| Compound | Symmetry | System | Method | Volume per atom [Å3/atom] | experiment |
|---|---|---|---|---|---|
| AuIn2 | Pnma | +2% biaxial strain in the (010) plane | DFT-r2SCAN | 22.9 | unstrained AuIn2 (Fm-3m): volume 22.91 Å³/atom (diffraction) |
| trigonal Lu3Cu3SeS5 | P31m, no. 157 | - | SevenNet-0 (machine-learned potential) | 20.1 | - |